Calculated properties

## tetragonal ordered Ge₀.₂₅Si₀.₇₅ (space group P4̄m2)
r2SCAN results
calculated bandgap: 0.56 eV

## Ba2SiSe5 (space group Cm)
MS-B86bl results
mean atomic volume: 32.5 Å^3/atom

## Sc3In2GaN6 (space group Amm2)
HSE06 results
mean atomic volume: 11.5 Å^3/atom

## trigonal HfMoSi₂C₄ (space group P3m1)
HSE06 results
remark: without LO-TO splitting
ω_max(Γ): 784 1/cm

## TaAu5 (space group C2/m)
rev-vdW-DF2 results
density of states within about 0.2 eV of the Fermi energy: 0.453 states/eV per atom

## fergusonite LaNbO₄ (space group C2/c), +2% biaxial strain in the (010) plane
PET-OMAD-S (machine-learned potential) results
mean atomic volume: 14.2 Å^3/atom
measured: unstrained LaNbO4 (C2/c): volume = 13.95 Å³/atom (diffraction)

## Ga2PAs (space group P3m1), +1% biaxial strain in the (0001) plane, other dimensions held
WC results
E_strain: 2.511 meV per atom
average in-plane stress (tensile positive): 1.875 GPa

## cubic ZrIrAgAl (space group F4̄3m)
r2SCAN results
density of states within about 0.2 eV of the Fermi energy: 0.673 states/eV per atom
⟨v_F⟩: 3.769 10⁵ m/s

## tetragonal La₂Rh₄NiPtB₂ (space group I4/mmm)
PBEsol results
density of states within about 0.4 eV of the Fermi energy: 0.213 states/eV per atom
VRH shear modulus G: 61.56 GPa
VRH-averaged elastic modulus E: 165.9 GPa
maximum phonon frequency at Γ (simulation cell): 627.3 1/cm
enthalpy of mixing ΔH_mix from the P4/mmm end members LaRh₂PtB and LaRh₂NiB: -1.891 meV per atom
Poisson's ratio (Hill): 0.347

## ScNi2Pb (space group Fm-3m)
rMS-RPBEl results
formation energy from the elements: -0.30 eV atom⁻¹

## trigonal Cd₂Pb₂SeTe₃ (space group P3m1), on the lattice of Cd2Hg2SeTe3
sX-LDA results
calculated bandgap: 1.02 eV

## monoclinic Ga₄Al₂SbAs₅ (space group C2)
PET-MAD-S 1.6 (machine-learned potential) results
remark: doubtful: the cell and its end members may not have kept one structure
enthalpy of mixing ΔH_mix from the F222 end members Ga₂AlSb₃ and Ga₂AlAs₃: 14.98 meV per atom

## KAlPH (space group P63mc), on the lattice of RbAlPH
DD-RSH-CAM results
calculated minimum vertical band gap: 3.995 eV

## monoclinic BaSr₄N₂S₂ (space group C2/m)
PBEsol results
remark: doubtful
average high-frequency dielectric constant: 6.159
n_avg (long-wavelength limit, mean over directions): 2.482

## monoclinic La₂AgIn₃ (space group Cm)
AM05 results
remark: doubtful: it includes the strain energy of another functional's geometry
formation energy from the elements: -0.51 eV atom⁻¹

## trigonal Na₂MnO₂ (space group P3̄m1)
PBEsol results
net magnetization: 0.83 μB/atom

## Hf3Ge3N8 (space group R-3m)
SevenNet-0 (machine-learned potential) results
formation energy from the elements: -0.75 eV atom⁻¹

## tetragonal AgCuPS₄ (space group I4̄), -4.5% biaxial strain in the (001) plane
PET-OMAD-S (machine-learned potential) results
remark: without LO-TO splitting
ω_max(Γ): 510 1/cm

## InNbO4 (space group F-43m)
PBEsol results
remark: without LO-TO splitting
ω_max(Γ): 976 1/cm
measured: InNbO4 (P2/c): highest zone-centre phonon = 817 cm⁻¹ (powder, Raman spectroscopy)

## Y2Ag4Ga3Si (space group Amm2)
MACE-MPA-0 (machine-learned potential) results
mean atomic volume: 19.7 Å^3/atom

## trigonal HfSnS₄ (space group P3̄m1), +1% biaxial strain in the (0001) plane
PET-OMAD-S+D3(BJ) (machine-learned potential) results
E_strain: 2.012 meV per atom
average in-plane stress (tensile positive): 1.549 GPa

## monoclinic Rb₂OsO₂F₄ (space group C2/m), +0.75% shear strain between [010] and [100]
PBEsol results
remark: doubtful
static relative permittivity: 8.6

## tetragonal Mo₄GaGe (space group P4/mmm)
LDA results
calculated bandgap: 0.00 eV

## monoclinic In₂Sc₃P₅ (space group C2/m)
r2SCAN+D3(BJ) results
density of states within about 0.4 eV of the Fermi energy: 0.171 states/eV per atom

## orthorhombic SrCaZnAs₂ (space group Cmc2₁), +1.6% biaxial strain in the (100) plane, other dimensions held
PET-OMAD-S (machine-learned potential) results
min. optical phonon freq. at Γ (imag. as negative): 75.81 1/cm

## ScPdAs (space group F-43m)
LDA results
C44: 64.11 GPa
Poisson's ratio (Hill): 0.340
v_L (polycrystal): 5.252 km s⁻¹
S-wave velocity of the polycrystalline material: 2.587 km s⁻¹
θ_D^el: 330.0 K

## orthorhombic Co₆Zn₃Si₂Ge (space group Cmmm), -2% biaxial strain in the (001) plane
PBEsol results
min. optical phonon freq. at Γ (imag. as negative): 144.5 1/cm

## Ni4N (space group Pm-3m)
OFR2 results
mean atomic volume: 10.0 Å^3/atom

## orthorhombic Ti₃MoCN (space group Imm2)
PBEsol results
remark: without LO-TO splitting
ω_max(Γ): 735 1/cm

## cubic Eu₂FeH₆ (space group Fm3̄m), -0.5% biaxial strain in the (001) plane
PBEsol+SOC results
calculated bandgap: 0.00 eV

## monoclinic ScNbSe₄ (space group C2/m)
r2SCAN results
mass density: 4.458 g/cm^3
average nearest-neighbor distance: 2.484 angstrom
unit-cell edge length a: 15.96 angstrom
cell length b: 5.224 angstrom
cell parameter along the c axis: 8.519 angstrom
lattice angle β of the conventional cell: 107.9 deg

## monoclinic CsKH₂S₂ (space group Pm), -2% biaxial strain in the (100) plane
PBEsol results
average high-frequency dielectric constant: 3.000
n_avg (long-wavelength limit, mean over directions): 1.732